Computed values

AlBN$_2$ (P3m1), +2% equibiaxial strain in (0001), other strain components zero
functional: DFT-PBEsol
frequency of the lowest Γ-point optical mode (negative values denote imaginary frequencies): 301.1 cm^-1
average electronic part of the relative permittivity: 4.976

HgTe$_2$Zn (R3m), (0001)-plane biaxial strain: -2%
functional: PET-OMAD-S (machine-learned potential)
frequency of the lowest Γ-point optical mode (negative values denote imaginary frequencies): 24.25 cm^-1

cubic CdF$_2$, constrained to the CaF$_2$ lattice
functional: DFT-PBEsol
frequency of the lowest Γ-point optical mode (negative values denote imaginary frequencies): 211.7 cm^-1
average electronic part of the relative permittivity: 2.872
zero-frequency electronic refractive index (directional average): 1.695
double refraction (n$_e$ − n$_o$): 0.000
measured: unstrained CdF2 (Fm-3m): electronic permittivity = 2.4, refractive index = 1.56 (at 589 nm, 298 K)

BiLi$_2$NbO$_6$ (R3)
functional: SevenNet-0 (machine-learned potential)
frequency of the lowest Γ-point optical mode (negative values denote imaginary frequencies): 99.81 cm^-1

Sb$_2$Se$_2$Te, two-dimensional crystal, strained -3% along both in-plane axes
functional: DFT-r2SCAN
frequency of the lowest Γ-point optical mode (negative values denote imaginary frequencies): 54.31 cm^-1

CoFeMnNi (Pmm2)
functional: MACE-MPA-0 (machine-learned potential)
remark: not the ground state
frequency of the lowest Γ-point optical mode (negative values denote imaginary frequencies): 136.5 cm^-1

Au$_2$In$_2$Ni$_3$ (Cm)
functional: MACE-MPA-0 (machine-learned potential)
frequency of the lowest Γ-point optical mode (negative values denote imaginary frequencies): 54.92 cm^-1

Ge$_9$Si (I$\bar{4}$m2), [001]–[100] shear strain: +3.6%
functional: Tersoff (force field)
frequency of the lowest Γ-point optical mode (negative values denote imaginary frequencies): 80.91 cm^-1